The (001) surface of MnSe2O5 (C2/c) (12.7 Å film) was studied in PBEsol+DMFT, where its largest paramagnetic-state d-shell local moment at long times equals 4.862 μ_B and its max. instantaneous d moment equals 4.876 μ_B.

A slab model of the (110) surface of AsCoV (thickness: approx. 8 Å, indexing: ordered cell, substitution: Ir for outermost Co) was studied in HSE06, where its ionization potential equals 5.25 eV.

Si substituting for Al in Sc2VAlO6 (R3) (1 in 4) was studied in optPBE-vdW, where its net spin magnetisation per cell equals 9 μ_B and its maximum atom-resolved spin moment equals 1.929 μ_B.

Within PBEsol, the (110) facet of Mo$_5$V$_4$ (C2/m) (thickness t = 11.2 Å) is found to have an E$_{vac}$ − E$_F$ of 4.10 eV.

The (0001) facet of BiGa$_3$ (P6$_3$/mmc) (thickness t = 4.6 Å) was studied in PBEsol (remark: doubtful), where its N(E) within ~0.2 eV of E$_F$ equals 0.455 states/eV per atom.

Within HSE06, Mn at the Fe position (MnFe) in F$_6$FeNa$_3$ (P2$_1$/c) (1/4 substitution) is found to have a calculated occupied-unoccupied gap of 3.714 eV, a net spin magnetisation per cell of 19 μ_B and a maximum atom-resolved spin moment of 4.261 μ_B.

Within r2SCAN, ordered FeSi$_4$As$_{1.5}$P$_{2.5}$ (P1) is found to have an a of 6.115 Å, a lattice constant b of 6.309 Å, a lattice parameter c of 8.668 Å, a density of 3.970 g/cm³, a mean NN distance of 2.262 Å and an average distance between Si and its 4 nearest neighbours of 2.314 Å.

A slab model of the (10$\bar{1}$0) surface of As$_2$SSc$_3$ (thickness ≈ 10 Å, indexed as {211} in the underlying cubic cell, Bi substituted for the outermost Sc) was studied in EV93 (remark: doubtful), where its E$_{vac}$ − E$_F$ equals 3.73 eV.

Within PBEsol, In at the Pd position (InPd) (next to 4 Ag, 2 Nb and 6 Pd) in Ag$_2$NbPd$_5$ (I4/mmm) (1/20 substitution) (remark: doubtful: it relaxed to a cell whose proportions differ from the given one's by over 8%) is found to have a N(E) within ~0.4 eV of E$_F$ of 0.495 states/eV per atom.

A neutral Te-on-S antisite (TeS) (site 1 of 2) in ordered PbS$_{0.5}$Se$_{0.375}$Te$_{0.125}$ (P$\bar{1}$) (32-atom supercell) was studied in r2SCAN, where its calculated width of the largest electronic gap close to E$_F$ equals 0.645 eV and its calculated occupied-unoccupied gap equals 0.645 eV.

Within HSE06, the (11$\bar{2}$0) facet of Cu$_3$Ni (P$\bar{6}$m2) (thickness t = 6.2 Å) (remark: doubtful: the cells may be in different spin or electronic states, so their differences needn't come from the stated change) is found to have a magnetization M of 0.24 μB per atom.

AlCHf$_3$ (Cmcm) was studied in WC, where its N(E) within ~0.4 eV of E$_F$ equals 0.576 states/eV per atom.

Within HSE06, Mn at the Nb position (MnNb) in Fe$_4$NbRh (F$\bar{4}$3m) (1/4 substitution) (remark: doubtful) is found to have an energy of substitution of 0.18 eV.

Within MACE-MPA-0 (machine-learned potential), Zr at the Sr position (ZrSr) in ordered Sr$_{0.125}$Ca$_{0.875}$ (Fm$\bar{3}$m) (1/4 substitution) is found to have an energy of substitution of 1.52 eV.

As at the S position (AsS) (site 1 of 5) in Cd$_5$S$_5$SeZn (Cm) (x_As = 6.67%) was studied in r2SCAN+rVV10, where its net spin magnetisation per cell equals 1 μ_B and its maximum atom-resolved spin moment equals 0.300 μ_B.

Within PBEsol, Pu (Fddd) is found to have an atomic volume of 16.8 Å3/atom. When Pu (P21/m) is measured, the volume is 20.03 Å³/atom (diffraction).

Within r2SCAN+rVV10, Pb at the In position (PbIn) (next to 2 In and 8 Sb) in AsIn$_6$Sb$_5$ (P4mm) (1/12 substitution) is found to have a N(E) within ~0.4 eV of E$_F$ of 0.330 states/eV per atom.

Within r2SCAN, Cu$_5$Ir$_4$NiPt$_4$ (P1) is found to have a N(E) within ~0.4 eV of E$_F$ of 0.959 states/eV per atom and a ΔE$_{mix}$ vs. C2/m Ir$_2$Pt$_2$Cu$_3$ and C2/m Ir$_2$Pt$_2$Ni$_3$ of 6.951 meV/atom.

The (100) facet of Al$_2$HfTa$_2$ (P4/mbm) (thickness t = 10.7 Å) was studied in PBEsol, where its N(E) within ~0.2 eV of E$_F$ equals 0.959 states/eV per atom.

Within PET-OMat-S (machine-learned potential), a neutral Sb vacancy (VSb) (site 2 of 2) in ordered InAs$_{0.2}$Sb$_{0.8}$ (C2/m) (30-atom cell, chemical potentials of the pure elements) is found to have an E$_{form}$ of 0.38 eV.

Within PBEsol, Si substituting for Ga (8-fold site) in Y2Pt4NiGa3 (C222) (1 in 9) is found to have an energy of substitution of -0.27 eV.

Cd$_2$FeMn$_7$Ta$_2$ (Pm) was studied in r2SCAN, where its magnetization M equals 1.19 μB per atom.

Within LDA, the (0001) facet of Au$_4$Nb (R$\bar{3}$m) (thickness t = 11.9 Å) is found to have a N(E) within ~0.2 eV of E$_F$ of 0.497 states/eV per atom.

Cd at the Cu position (CdCu) in CuLi$_5$O$_4$ (C2/m) (1/7 substitution) was studied in HSE06, where its calculated width of the largest electronic gap close to E$_F$ equals 1.707 eV, its calculated occupied-unoccupied gap equals 1.707 eV, its net spin magnetisation per cell equals 1 μ_B and its maximum atom-resolved spin moment equals 0.204 μ_B.

ordered Hf$_{1.5}$Zr$_{0.5}$CTe (P3m1) was studied in r2SCAN, where its N(E) within ~0.4 eV of E$_F$ equals 0.227 states/eV per atom.

Ir$_3$Y$_5$ (Cc) was studied in HSE06, where its N(E) within ~0.4 eV of E$_F$ equals 0.547 states/eV per atom.

Fe at the Ni position (FeNi) in NiRhScZn (F$\bar{4}$3m) (1/8 substitution) was studied in HSE06, where its energy of substitution equals 1.91 eV.

The (100) facet of CoIr$_2$Mo (I4/mmm) (thickness t = 3.8 Å) was studied in vdW-DF-cx, where its E$_{vac}$ − E$_F$ equals 4.81 eV.

A (100) film of CaScSe2 (about 8 Å thick ({110} on the underlying cubic axes), with Mg for the outermost Ca) was studied in PBEsol, where its E$_{vac}$ − E$_F$ equals 3.66 eV.

Within MS0, the (10-10) surface of Y3Ir2AgIn3 (P-62m) (19.7 Å film) (remark: doubtful) is found to have a N(E) within ~0.2 eV of E$_F$ of 0.567 states/eV per atom.

A neutral Sb-on-In antisite (SbIn) in BiIn$_2$Ni$_6$Sb (P$\bar{6}$m2) (30-atom supercell) was studied in LDA, where its N(E) within ~0.4 eV of E$_F$ equals 0.595 states/eV per atom.

Ga at the Si position (GaSi) in CaO$_6$Si$_2$Zn clinopyroxene (1/8 substitution) was studied in r2SCAN, where its net spin magnetisation per cell equals 1 μ_B and its maximum atom-resolved spin moment equals 0.373 μ_B.